According to r2SCAN meta-GGA, cubic Cr<sub>3</sub>Al in Fm-3m has a Cr 3d orbital occupancy per atom of 5.1, a centroid of the occupied Cr 3d PDOS (E<sub>VBM</sub> = 0) of -2.33 eV, an Al 3p orbital occupancy per atom of 2.5 and a centroid of the occupied Al 3p PDOS (E<sub>VBM</sub> = 0) of -3.19 eV.
According to r2SCAN meta-GGA, tetragonal Co<sub>4</sub>Ga<sub>3</sub>Ge in P4/mmm has an abs. cross section per particle volume (small sphere in water, 400–700 nm) of 18 μm²/μm³ and an abs. cross section per particle volume (small sphere in water, 700–1350 nm) of 7.7 μm²/μm³.
At the HSE06 hybrid DFT level, monoclinic MnGe<sub>2</sub>Cl<sub>6</sub> in C2/m shows a calculated bandgap energy of 3.87 eV.
At the r2SCAN meta-GGA level, triclinic Na<sub>2</sub>Zn(SeO<sub>4</sub>)<sub>2</sub>·2H<sub>2</sub>O in P-1 shows a band gap pressure coefficient of 47.8 meV/GPa, a calculated slope of E<sub>g</sub> versus the natural logarithm of volume of -2.28 eV, a calculated a<sub>V</sub> (lowest direct gap) of -2.78 eV and a bulk modulus (K) of 47.7 GPa.
At the r2SCAN meta-GGA level, trigonal HfTiSnC in P-3m1 (remark: metallic, and in good metals electrons carry most of the heat) shows a B/G ratio of 1.58, a longitudinal speed of sound of 5.33 km/s, a shear-wave speed c<sub>s</sub> of 3.12 km/s, a mean sound speed of 3.46 km/s, a Debye temperature θ<sub>D</sub> of 408 K and a minimum lattice thermal conductivity of 1.0 W m-1 K-1.
According to r2SCAN+rVV10, C16H17NO4S2 in P-1 has a splitting of the top two valence bands of 0.13 eV.
According to r2SCAN+rVV10, Cs3LiCe2Te6 in C2/m has a mean Bader effective charge Q<sub>B</sub> of Cs of 0.75 e, a mean Bader effective charge Q<sub>B</sub> of Li of 0.91 e, a mean Bader effective charge Q<sub>B</sub> of Ce of 1.71 e and a mean Bader effective charge Q<sub>B</sub> of Te of -1.10 e.
According to r2SCAN+rVV10, tetragonal C<sub>4</sub>H<sub>12</sub>BrN in P4/nmm has a volume per atom of 8.5 Å3/atom. Experiment gives C4H12BrN (P4/nmm) a volume of 8.89 Å³/atom (150 K, diffraction).
At the r2SCAN meta-GGA level, La3MnAlS7 in P63 shows a S 3p orbital occupancy per atom of 4.8 and a centroid of the occupied S 3p PDOS (E<sub>VBM</sub> = 0) of -2.46 eV.
At the r2SCAN meta-GGA level, ErMn6Ge6 in P6/mmm shows a Ge 4p orbital occupancy per atom of 2.9 and a DOS-weighted average of E − E<sub>F</sub> over occupied Ge 4p states of -3.55 eV.
At the r2SCAN+rVV10 level, tetragonal K<sub>3</sub>Sr<sub>2</sub>Cl<sub>7</sub> in I4/mmm shows an ab-plane hole mass of 6.2 m_e and a hole effective mass along the c axis of 38 m_e.
According to r2SCAN+rVV10, Ca2ZnBi2 in Cmc21 has a Zn 3d orbital occupancy per atom of 10, a centroid of the occupied Zn 3d PDOS (E<sub>VBM</sub> = 0) of -7.76 eV, a Bi 6s orbital occupancy per atom of 1.8, a centroid of the occupied Bi 6s PDOS (E<sub>VBM</sub> = 0) of -11.11 eV, a Bi 6p orbital occupancy per atom of 4.8 and a centroid of the occupied Bi 6p PDOS (E<sub>VBM</sub> = 0) of -2.36 eV.
At the r2SCAN meta-GGA level, Gd3Mg3CuIn2 in P-62m shows a shortest Mg–Cu bond length of 2.86 angstrom, a shortest Mg–In bond length of 2.95 angstrom and a shortest Gd–Cu bond length of 3.04 angstrom.
At the r2SCAN+U level, triclinic NiCr<sub>3</sub>P<sub>6</sub>Te<sub>2</sub>O<sub>24</sub> in P1 shows a net magnetic moment μ of 0.06 μB per atom.
At the r2SCAN meta-GGA level, monoclinic Sc<sub>6</sub>As<sub>2</sub>PS<sub>3</sub> in C2/m shows an abs. cross section per particle volume (small sphere in water, 400–700 nm) of 13 μm²/μm³ and an abs. cross section per particle volume (small sphere in water, 700–1350 nm) of 20 μm²/μm³.
According to r2SCAN meta-GGA, orthorhombic LaGa<sub>2</sub>Al in Ama2 has a hyperbolic window width of 0.00 eV and a ⟨ε<sub>2</sub>^inter⟩ (800–2500 nm) of 40.